Calculated properties

A Bi substitutional on Sr (12-fold site) in Ruddlesden–Popper Sr$_{3}$Ti$_{2}$O$_{7}$ [I4/mmm, #139] (substituted fraction x = 1/6) was studied in SCAN (remark: doubtful: it includes the strain energy of another functional's geometry), where its substitution energy equals 6.51 eV.
A Ca substitutional on Y in beta-yttrium disilicate (substituted fraction x = 1/6) was studied in r²SCAN+D3(BJ)-ATM, where its substitution energy equals 4.38 eV.
bismuth telluride [Cm, #8] was studied in r²SCAN+D3(BJ), where its Hill-averaged shear modulus G$_{H}$ equals 15.61 GPa, its E$_{Hill}$ equals 39.51 GPa and its VRH Poisson's ratio equals 0.265. As measured, Bi2Te3 (R-3m) has a shear modulus of 18 GPa (polycrystal, 300 K, resonant ultrasound) and a Young's modulus of 47 GPa (polycrystal, 300 K, resonant ultrasound).
RbIn$_{5}$S$_{8}$ [C2/m, #12] was studied in HSE06 hybrid DFT, where its calculated max. energy gap near E$_{F}$ equals 2.335 eV and its calculated HOMO-LUMO energy gap ΔE$_{HL}$ equals 2.335 eV.
Within vdW-DF-cx, cadmium telluride (001) [P4$_{2}$/mnm, #136] (film 11.5 angstroms in thickness) is found to have an IP of 5.17 eV. Experiment gives CdTe (F-43m) an ionisation energy of 5.7 eV.
Within HSE06 hybrid DFT, celestine (strontium sulfate) [Pnma, #62] is found to have an a-axis length of 8.376 Å, a cell length b of 5.413 Å and a lattice constant c of 6.906 Å. In experiments on it, a = 8.377, b = 5.35, c = 6.873 Å (diffraction, on the paper's own axes).
Y$_{2}$Cr$_{2}$CSi$_{2}$ [C2/m, #12] was studied in r2SCAN meta-GGA, where its average volume per atom equals 15.9 Å³ per atom.
The (110) surface of Cd2OSe [Cmc21] (3.6 Å film) was studied in PET-OMat-S (machine-learned potential), where its surface energy σ equals 0.18 J m⁻².